Formula	Symmetry	Functional	Result	experiment
NaBiO2	#15	HSE06 hybrid DFT	computed Eg^dir 2.19 eV; crystal density 6.92 g cm⁻³; E_hull (compound itself excluded from the hull) -5 meV per atom	-
C2SF6	#11	r2SCAN+D4	computed Eg^dir 5.39 eV	-
Mg2ZrBr6	#160	HSE06 hybrid DFT	computed Eg^dir 1.77 eV	-
vanadium(II) iodide	#227	HSE06 hybrid DFT	computed Eg^dir 3.66 eV	-
Cs2SnI4Br2	Imm2	HSE06 hybrid DFT	computed Eg^dir 1.06 eV	Cs2SnI4Br2 (alloy, Fm-3m): band gap = 1.4 eV (film, from diffuse reflectance spectra)
CrVF5	#15	DFT (PBE)	computed Eg^dir 0.10 eV	-
Cs2NaAuF6	#123	HSE06 hybrid DFT	computed Eg^dir 1.96 eV	-
spinel MgRh2O4	-	r2SCAN+U+rVV10	computed Eg^dir 1.57 eV	-
scheelite-type barium tungsten oxide	-	PBE0	computed Eg^dir 7.24 eV; crystal density 6.30 g cm⁻³; E_hull (compound itself excluded from the hull) -112 meV per atom	density = 6.35 g/cm³ (tetragonal)
AcPtSb	#198	HSE06 hybrid DFT	computed Eg^dir 0.21 eV	-
PbLu2Se4	#141	HSE06+D3	computed Eg^dir 2.42 eV; crystal density 7.75 g cm⁻³; E_hull (compound itself excluded from the hull) 85 meV per atom	PbLu2Se4 (orthorhombic, Pnma): density = 7.8206 g/cm³ (calculated from X-ray cell)
Na5Fe2Cr3S10	#12	r2SCAN meta-GGA	computed Eg^dir 0.84 eV	-
Tl3(CO3)Cl	#194	HSE06 hybrid DFT	computed Eg^dir 2.66 eV	-
AgLuTe2	#166	HSE06 hybrid DFT	computed Eg^dir 2.53 eV	-
Cs5Rb3Pt4	Pm	HSE06 hybrid DFT	computed Eg^dir 2.44 eV	-
KLi2NbO4	#9	r2SCANh	computed Eg^dir 6.28 eV; crystal density 3.23 g cm⁻³; E_hull (compound itself excluded from the hull) 48 meV per atom	-
NaFeP	#129	r2SCAN meta-GGA	computed Eg^dir 0.28 eV	-
Tl2ScMoF6	Fm-3m	r2SCAN+U	computed Eg^dir 0.52 eV	-
Li2CdSiS4	Pmn21	HSE06 hybrid DFT	computed Eg^dir 3.96 eV	band gap = 3.76 eV
LiAuI3Br	Pc	HSE06 hybrid DFT	computed Eg^dir 1.39 eV	-
potassium monoferrite	#122	r2SCAN+rVV10	computed Eg^dir 2.55 eV	-
LuHSe	#194	HSEsol	computed Eg^dir 2.60 eV; crystal density 9.27 g cm⁻³; E_hull (compound itself excluded from the hull) 43 meV per atom	-
Li3Co5O8	#166	r2SCAN meta-GGA	computed Eg^dir 0.92 eV	-
CdHfBr6	#163	HSE06 hybrid DFT	computed Eg^dir 4.02 eV	-
Rb3NiO2(O2)2	#15	r2SCAN+U	computed Eg^dir 0.95 eV	-
PbHfF7	Pm	HSE06 hybrid DFT	computed Eg^dir 2.46 eV	-
CaAg4SnTe4	#164	HSEsol	computed Eg^dir 1.12 eV; crystal density 6.87 g cm⁻³; E_hull (compound itself excluded from the hull) 6 meV per atom	-
KAlTe2	#140	r2SCAN+rVV10	computed Eg^dir 2.18 eV	-
Si3H8O(OH)2	#1	r2SCAN+D4	computed Eg^dir 6.31 eV	-
BaSrScSbO6	I-4	HSE06 hybrid DFT	computed Eg^dir 5.65 eV; crystal density 6.04 g cm⁻³; E_hull (compound itself excluded from the hull) 11 meV per atom	-
BaLaSbO4	#107	HSE06 hybrid DFT	computed Eg^dir 2.44 eV	-
AlP2O5N	Fmm2	r2SCAN meta-GGA	computed Eg^dir 5.90 eV	-